First-principles data

Compound & Symmetry & System & Method & Result & measured \\
\hline
KRbNiO2 & Cmcm & - & SevenNet-0+D3(BJ) (machine-learned potential) & G$_{VRH}$ 13.66 GPa; Hill Young's modulus E$_{H}$ 35.41 GPa; highest Γ-point phonon frequency of the simulation cell 831.7 cm⁻¹; alloy formation enthalpy from the I4/mmm parent compounds Rb$_{2}$NiO$_{2}$ and K$_{2}$NiO$_{2}$ 5.280 meV/atom; Poisson's ratio (Voigt–Reuss–Hill average) 0.297; polycrystalline longitudinal sound velocity 3.735 km s⁻¹ & - \\
tetragonal Ga$_{3}$Os(001) surface & P4$_{2}$/mnm, #136 & 16.9 Å thick & DFT-PBEsol & γ$_{surf}$ 2.1 J/m² & - \\
orthorhombic Al$_{5}$GaAs$_{3}$P$_{3}$ & Pmm2, #25 & - & PET-OMat-S (machine-learned potential) & formation energy from the elements -0.5 eV/atom & - \\
CdHgS2 & P3m1 & (11-20) surface, 6.3 Å film & PBE+D3(BJ) & calculated band gap 1.8 eV & - \\
In5P4As & R3m & - & DFT-PBE & lowest ω$_{opt}$(Γ) (< 0 if imaginary) 35.41 cm⁻¹ & - \\
orthorhombic NaRb$_{6}$Cs$_{5}$O$_{12}$ & Pmm2, #25 & - & DFT-PBEsol & formation energy from the elements -1.1 eV/atom & - \\
CsCl-type RuSi & Pm-3m & - & SCAN & calculated band gap 0.0 eV & RuSi (P213): band gap = 0.26 eV (electrical transport) \\
trigonal TaGeSi(0001) surface & P3$_{2}$12, #153 & 13.4 Å thick & DFT-PBE & γ$_{surf}$ 2.0 J/m² & - \\
rock-salt SrO(001) surface & - & 7.7 Å thick & SevenNet-l3i5 (machine-learned potential) & γ$_{surf}$ 0.5 J/m² & - \\
trigonal Ta$_{2}$SrBa$_{3}$O$_{9}$ & P-3m1, #164 & - & PW91 & cell volume per atom 16 Å³/atom & Ta2SrBa3O9 (P63/mmc): volume = 16.34 Å³/atom (diffraction) \\
tetragonal CuBiSeO(100) surface & P4/nmm, #129 & 7.9 Å thick & DFT-PBEsol & electron affinity 3.7 eV & - \\
orthorhombic ordered Ta$_{0.5}$Nb$_{0.5}$N & Pmm2, #25 & O-for-N substitution ($\mathrm{O_{N}}$) (next to 4 Nb and 2 Ta), 1 in every 16 substituted & SevenNet-l3i5 (machine-learned potential) & ΔE$_{sub}$ -1.2 eV & - \\